Calculations on 21R-carborundum (+3.6% biaxial strain in the (0001) plane) with PBE yield a lattice constant a of 3.207 Å, a lattice constant c of 52.81 Å, a density of 2.974 g/cm³, a mean distance to the nearest neighbour of 1.904 Å, a shortest distance from Si to its first shell of neighbours of 1.902 Å and a longest distance from Si to its first shell of neighbours of 1.951 Å. Experiment gives unstrained SiC (21R, R3m) a = 3.08, c = 52.89 Å. Experiment gives unstrained SiC (α (hexagonal), P63mc) a density of 3.21 g/cm³. With r2SCAN, we obtain for monoclinic AlAs7In6 (space group Cm, No. 8) (-1.6% uniaxial strain along [100]) a lattice constant a of 18.32 Å, a lattice constant b of 4.300 Å, a lattice constant c of 10.47 Å, a density of 5.361 g/cm³, a mean distance to the nearest neighbour of 2.585 Å and a shortest distance from In to its first shell of neighbours of 2.625 Å. Calculations on ferroselite (iron diselenide) (-1% biaxial strain in the (010) plane) with PBE yield a lattice constant a of 4.761 Å, a lattice constant b of 5.805 Å, a lattice constant c of 3.570 Å, a density of 7.197 g/cm³, a mean distance to the nearest neighbour of 2.366 Å and a shortest distance from Se to its first shell of neighbours of 2.366 Å. Experiment gives FeSe2 (Pnnm) a = 4.789, b = 5.777, c = 3.579 Å (148 K, diffraction, on the paper's own axes). Experiment gives unstrained FeSe2 (ferroselite, Pnnm) a density of 7.07 g/cm³ (calculated from unit cell, X-ray density). With PBEsol, we obtain for tetragonal perovskite O3PbV (spins ferromagnetic) a lattice constant a of 3.751 Å, a lattice constant c of 4.721 Å, a density of 7.654 g/cm³ and a mean distance to the nearest neighbour of 1.931 Å. Experimentally, O3PbV (P4mm) has a = 3.803, c = 4.65 Å (90 K, diffraction). Calculations on tetragonal O6Pb2SnTi (space group P4/mmm, No. 123) (at 2.5 GPa) with PBE yield a lattice constant a of 4.039 Å, a lattice constant c of 8.022 Å, a density of 8.590 g/cm³ and a mean distance to the nearest neighbour of 2.146 Å. Calculations on Eu2NiSi12 (space group P4/nbm) with PBE+U yield a lattice constant a of 6.131 Å and a lattice constant c of 13.97 Å. With PBE, we obtain for cubic Co4Ga13P4 (space group F-43m, No. 216) a lattice constant a of 11.07 Å. With PBE, we obtain for trigonal Cd6SSe5 (space group P3m1, No. 156) a lattice constant a of 4.356 Å, a lattice constant c of 21.33 Å, a density of 5.220 g/cm³, a mean distance to the nearest neighbour of 2.654 Å, a shortest distance from Se to its first shell of neighbours of 2.675 Å and a longest distance from Se to its first shell of neighbours of 2.692 Å. With PBEsol, we obtain for δ-tungsten mononitride (-0.5% biaxial strain in the (11-20) plane) a lattice constant a of 2.839 Å, a lattice constant c of 2.864 Å, a density of 16.36 g/cm³, a mean distance to the nearest neighbour of 2.176 Å, a shortest distance from W to its first shell of neighbours of 2.176 Å and a longest distance from W to its first shell of neighbours of 2.181 Å. Measurements on unstrained WN (hexagonal, P-6m2) find a density of 15940 kg/m³. Measurements on unstrained WN (simple hexagonal, P-6m2) find a = 2.893, c = 2.826 Å (298 K). Calculations on trigonal Ge2SeSn4Te5 (space group P3m1, No. 156) (+3% biaxial strain in the (0001) plane) with PBE yield a lattice constant a of 4.499 Å, a lattice constant c of 21.46 Å, a density of 5.900 g/cm³, a mean distance to the nearest neighbour of 3.019 Å, a shortest distance from Sn to its first shell of neighbours of 2.942 Å and a longest distance from Sn to its first shell of neighbours of 3.371 Å. Calculations on AuInCl4 (space group C2/m) with PBE+D3(BJ) yield a lattice constant a of 11.69 Å, a lattice constant b of 3.799 Å, a lattice constant c of 7.031 Å, a density of 4.887 g/cm³, a mean distance to the nearest neighbour of 2.564 Å and a β of the conventional cell of 99.23 °. With PBE+D3(BJ), we obtain for trigonal BrNTa (space group P-3m1, No. 164) (+3% biaxial strain in the (0001) plane) a lattice constant a of 3.304 Å, a lattice constant c of 22.95 Å, a density of 8.418 g/cm³, a mean distance to the nearest neighbour of 2.358 Å, a shortest distance from Br to its first shell of neighbours of 2.682 Å and a longest distance from Br to its first shell of neighbours of 3.304 Å. Calculations on monoclinic AlGa3O6 (space group Cm, No. 8) (-2% uniaxial strain along [010]) with PBEsol yield a lattice constant a of 12.27 Å, a lattice constant b of 2.946 Å, a lattice constant c of 5.773 Å, a density of 5.444 g/cm³, a mean distance to the nearest neighbour of 1.855 Å and a shortest distance from Ga to its first shell of neighbours of 1.830 Å. Calculations on hexagonal Co3Ge2SiTi3 (space group P-6, No. 174) with PBEsol yield a lattice constant a of 6.033 Å, a lattice constant c of 3.726 Å, a density of 6.982 g/cm³, a mean distance to the nearest neighbour of 2.397 Å, a shortest distance from Si to its first shell of neighbours of 2.289 Å and a longest distance from Si to its first shell of neighbours of 2.558 Å. Calculations on rhombohedral Al2Mo3Nb3 (space group R32, No. 155) (+1% biaxial strain in the (0001) plane) with PBEsol yield a lattice constant a of 7.193 Å, a lattice constant c of 8.605 Å, a density of 8.017 g/cm³, a mean distance to the nearest neighbour of 2.591 Å, a shortest distance from Mo to its first shell of neighbours of 2.524 Å and a longest distance from Mo to its first shell of neighbours of 3.136 Å. With PBEsol, we obtain for rhombohedral In4P3Sb (space group R3m, No. 160) a lattice constant a of 4.264 Å, a lattice constant c of 41.98 Å, a density of 5.078 g/cm³ and a mean distance to the nearest neighbour of 2.574 Å. With PBEsol, we obtain for wurtzite gallium mononitride (space group P6_3mc, No. 186) (at 12 GPa) a lattice constant a of 3.122 Å, a lattice constant c of 5.089 Å, a density of 6.474 g/cm³, a mean distance to the nearest neighbour of 1.909 Å, a shortest distance from Ga to its first shell of neighbours of 1.909 Å and a longest distance from Ga to its first shell of neighbours of 1.915 Å. Experiment gives GaN (hexagonal, P63mc) at ambient pressure a density of 6.07 g/cm³. Experiment gives GaN (wurtzite, P63mc) at ambient pressure a = 3.19, c = 5.19 Å (300 K). With PBEsol, we obtain for rhombohedral Cu2IrP6Re (space group R-3, No. 148) (at 4 GPa) a lattice constant a of 6.223 Å, a lattice constant c of 13.72 Å, a density of 7.487 g/cm³, a mean distance to the nearest neighbour of 2.263 Å and a mean distance from the P site to its 3 nearest neighbours of 2.313 Å. With LDA, we obtain for orthorhombic B8OsRu3 (space group Amm2, No. 38) a lattice constant a of 4.606 Å, a lattice constant b of 5.670 Å, a lattice constant c of 8.023 Å, a density of 9.192 g/cm³ and a mean distance to the nearest neighbour of 1.914 Å. Calculations on HfSiS (space group P4/nmm) (-1% biaxial strain in the (001) plane) with PBEsol yield a lattice constant a of 3.468 Å, a lattice constant c of 7.968 Å, a density of 8.270 g/cm³, a mean distance to the nearest neighbour of 2.558 Å, a shortest distance from Hf to its first shell of neighbours of 2.611 Å and a strain normal to the (001) plane of 0.732 %. Experimentally, unstrained HfSiS (P4/nmm) has a = 3.52, c = 8 Å (diffraction). With PBE, we obtain for monoclinic C5Ge2Si5 (space group Cm, No. 8) a lattice constant a of 14.70 Å, a lattice constant b of 3.281 Å, a lattice constant c of 6.661 Å, a density of 3.668 g/cm³, a mean distance to the nearest neighbour of 1.890 Å and a β of the conventional cell of 103.0 °. With PBEsol, we obtain for rhombohedral GaInO3 (space group R3c, No. 161) a lattice constant a of 5.267 Å, a lattice constant c of 13.81 Å, a density of 6.982 g/cm³, a mean distance to the nearest neighbour of 1.980 Å, a shortest distance from In to its first shell of neighbours of 2.117 Å and a longest distance from In to its first shell of neighbours of 2.252 Å. With PBEsol, we obtain for orthorhombic Ge3SiSn2 (space group Imm2, No. 44) a lattice constant a of 4.171 Å, a lattice constant b of 4.191 Å, a lattice constant c of 17.86 Å, a density of 5.142 g/cm³, a mean distance to the nearest neighbour of 2.520 Å and a shortest distance from Ge to its first shell of neighbours of 2.462 Å. Calculations on cubic Hg2O4V (space group Fd-3m, No. 227) with PBE+U yield a lattice constant a of 9.428 Å. With PBE, we obtain for antifluorite dilithium sulfide (space group Fm-3m, No. 225) a lattice constant a of 5.701 Å, a density of 1.646 g/cm³, a mean distance to the nearest neighbour of 2.469 Å, a shortest distance from Li to its first shell of neighbours of 2.469 Å and a longest distance from Li to its first shell of neighbours of 2.469 Å. When it is measured, a = 5.71 Å (fluorite, X-ray diffraction) and the density is 1.66 g/cm³ (given as specific gravity). Calculations on orthorhombic GeRu2Si (space group Pmn2_1, No. 31) (-1% biaxial strain in the (001) plane) with PBEsol yield a lattice constant a of 2.945 Å, a lattice constant b of 5.802 Å, a lattice constant c of 6.425 Å, a density of 9.162 g/cm³, a mean distance to the nearest neighbour of 2.443 Å and a shortest distance from Ru to its first shell of neighbours of 2.424 Å. With PBEsol, we obtain for tetragonal AlInSb2 (space group P-4m2, No. 115) (+1.6% uniaxial strain along [001]) a lattice constant a of 4.449 Å, a lattice constant c of 6.403 Å, a density of 5.049 g/cm³, a mean distance to the nearest neighbour of 2.712 Å, a shortest distance from Al to its first shell of neighbours of 2.683 Å and a longest distance from Al to its first shell of neighbours of 2.683 Å. Calculations on orthorhombic CdMgO3Zn (space group Cmc2_1, No. 36) with PBEsol yield a lattice constant a of 3.366 Å, a lattice constant b of 17.94 Å, a lattice constant c of 5.200 Å, a density of 5.290 g/cm³ and a mean distance to the nearest neighbour of 2.008 Å. Calculations on Pd3AgCu2Sn2 (space group Pm) with PBE yield a lattice constant a of 5.020 Å, a lattice constant b of 4.557 Å, a lattice constant c of 5.721 Å, a density of 10.04 g/cm³, a mean distance to the nearest neighbour of 2.746 Å and a β of the conventional cell of 90.03 °. Calculations on monoclinic F9Mn4O3 (space group C2, No. 5) with PBE+U yield a lattice constant a of 9.330 Å, a lattice constant b of 5.035 Å, a lattice constant c of 8.746 Å and a β of the conventional cell of 107.3 °. Calculations on orthorhombic In3Ni2Pd (space group Cmmm, No. 65) (+1% biaxial strain in the (001) plane) with r2SCAN yield a lattice constant a of 5.467 Å, a lattice constant b of 9.310 Å, a lattice constant c of 4.352 Å, a density of 8.520 g/cm³, a mean distance to the nearest neighbour of 2.665 Å and a shortest distance from Pd to its first shell of neighbours of 2.699 Å. Calculations on rhombohedral Ge7Sn (space group R3, No. 146) (+3.6% biaxial strain in the (0001) plane) with PBE yield a lattice constant a of 10.65 Å, a lattice constant c of 5.894 Å, a density of 5.400 g/cm³, a mean distance to the nearest neighbour of 2.559 Å, a shortest distance from Ge to its first shell of neighbours of 2.506 Å and a longest distance from Ge to its first shell of neighbours of 2.816 Å.